Crystal	Space group	Case	measured	Theory	Remark	Result
trigonal ordered Mg0.5Zn0.5O	P3m1	-	-	GGA-PBEsol	-	lattice constant a 3.267 Å; lattice constant c 5.130 Å; density 4.261 g/cm³; mean distance to the nearest neighbour 1.973 Å; shortest distance from Zn to its first shell of neighbours 1.981 Å; longest distance from Zn to its first shell of neighbours 1.983 Å
orthorhombic barium lead hafnium oxide BaPbHf2O6	Pmm2	+0.8% uniaxial strain parallel to [001]	-	SCAN	-	electron effective mass 0.95 electron masses
tetragonal La2SbF2Cl	P4mm	-	-	r²SCAN	-	lowest optical phonon at the zone centre (negative if imaginary) 59.43 cm⁻¹
6H-zinc sulfide	-	-	band gap = 3.84 eV (6H)	GGA-PBEsol	-	computed band gap 1.90 eV
cubic nickel (Ni)	Fm-3m	alternating spin-up and spin-down (001) planes	Ni (fcc, Fm-3m): ordered moment = 0.6 μB (for Ni, 0 K, neutron diffraction)	GGA-PBE	-	largest spin moment on one atom 0.143 μB; energy relative to the ferromagnetic start 56.20 meV per Ni atom
orthorhombic ordered Ta0.5Nb0.5Bi	Imm2	-	-	LDA	-	volume 22.2 Å³ per atom
cubic zirconium diselenide (ZrSe2)	Fm-3m	-	-	GGA-PBEsol	-	lowest optical phonon at the zone centre (negative if imaginary) 130.5 cm⁻¹
rhombohedral lithium niobium bismuth oxide Li2NbBiO6	R3	-	-	SevenNet-0 (machine-learned potential)	-	elastic constant C44 12.38 GPa; Poisson's ratio (Hill average) 0.337; longitudinal speed of sound in a polycrystal 4.153 km/s; transverse speed of sound in a polycrystal 2.058 km/s; elastic Debye temperature 297.1 K
monoclinic ordered Ga0.5Al0.5As0.5P0.5	Pm	-4.5% uniaxial strain parallel to [010]	-	GFN1-xTB (tight binding)	-	energy relative to the unstrained cell 14.67 meV/atom; uniaxial stress, positive in tension -4.888 GPa
trigonal ordered In0.25Ga0.75S	P3m1	-	-	PBE+D3(BJ)	-	volume 22.5 Å³ per atom
GeSSe	-	freestanding sheet	-	PBE+rVV10L	-	ionization energy 5.78 eV
Ta5NbN6	Cm	-	-	PET-MAD-S 1.6 (machine-learned potential)	-	lowest optical phonon at the zone centre (negative if imaginary) 147.6 cm⁻¹
trigonal Ti2HfCN2	P3m1	-	-	PET-OMAD-S (machine-learned potential)	without LO-TO splitting	highest zone-center phonon 653 cm⁻¹
monoclinic ordered In0.8Ga0.2P0.8As0.2	Cm	under biaxial strain of -1% in the (001) plane	-	GGA-PBEsol	-	computed band gap 0.40 eV
Sn4AsF4Cl	Cm	-	-	rev-vdW-DF2	-	electron effective mass 0.63 electron masses
WC-type tantalum nitride	-	under uniaxial strain of +2.4% in the [1-100] direction, other dimensions fixed	-	GGA-PBEsol	-	lowest optical phonon at the zone centre (negative if imaginary) 500.8 cm⁻¹
monoclinic ordered Hg0.25Zn0.75S0.75Te0.25	Cm	-	-	GGA-PBEsol	-	formation energy -0.51 eV per atom
Pb2TiRuO6	Pmm2	+0.8% biaxial strain in the (001) plane	-	vdW-DF-cx	-	magnetic moment 0.05 μB per atom
Sn2Ge2Se5S3	-	sheet	-	LDA	-	computed band gap 0.29 eV
tetragonal intermetallic Fe2IrPd	P4/mmm	-	-	GGA-PBE	-	largest spin moment on one atom 2.869 μB
trigonal hafnium tantalum nitride HfTa2N3	P-3m1	fixed HfZr2N3 cell	-	r²SCAN	-	mean distance to the nearest neighbour 2.279 Å; mean distance from the Ta site to its 6 nearest neighbours 2.277 Å
monoclinic ordered Ge0.5Sn2.5N4	Pm	-	-	PET-MAD-S 1.6 (machine-learned potential)	-	volume 15.9 Å³ per atom
hexagonal intermetallic ScMn2	P6_3/mmc	-	-	r²SCAN	doubtful: it includes the strain energy of another functional's geometry	formation energy 0.20 eV per atom
rhombohedral zinc nickel oxide ZnNi3O4	R-3m	-	-	PET-OMat-S (machine-learned potential)	-	volume 9.6 Å³ per atom
cubic zirconium platinum silicide ZrPtSi	F-43m	fixed TiPtSi cell	-	r²SCAN	-	Poisson's ratio (Hill average) 0.358; longitudinal speed of sound in a polycrystal 6.104 km/s; transverse speed of sound in a polycrystal 2.873 km/s; elastic Debye temperature 375.6 K
cubic intermetallic LuYOsZn	F-43m	-	-	GGA-PBEsol	without LO-TO splitting	highest zone-center phonon 186 cm⁻¹
Tl2ClI	-	sheet, +6% biaxial strain in its plane	-	rSCAN	-	computed band gap 2.91 eV
tetragonal sodium copper oxide NaCuO	P4/mmm	-	-	GGA-PBE	-	elastic Debye temperature 400.5 K
2H-aluminum nitride	-	under uniaxial strain of -4.5% in the [11-20] direction, other dimensions fixed	AlN (F-43m): highest zone-centre phonon = 646 cm⁻¹ (film, infrared spectroscopic ellipsometry)	GGA-PBE	without LO-TO splitting	highest zone-center phonon 739 cm⁻¹
cubic intermetallic LuAg2In	Fm-3m	-	-	GGA-PBEsol	-	formation energy -0.38 eV per atom
monoclinic AuCsBr2Cl	Cm	under biaxial strain of -1% in the (100) plane	-	HSE06@PBE	doubtful: the step to a band edge, which was taken from another method's bands, may not hold here	computed band gap 0.51 eV
orthorhombic intermetallic CuIn2	Amm2	at p = 0.5 GPa	-	GGA-PBEsol	-	volume 21.3 Å³ per atom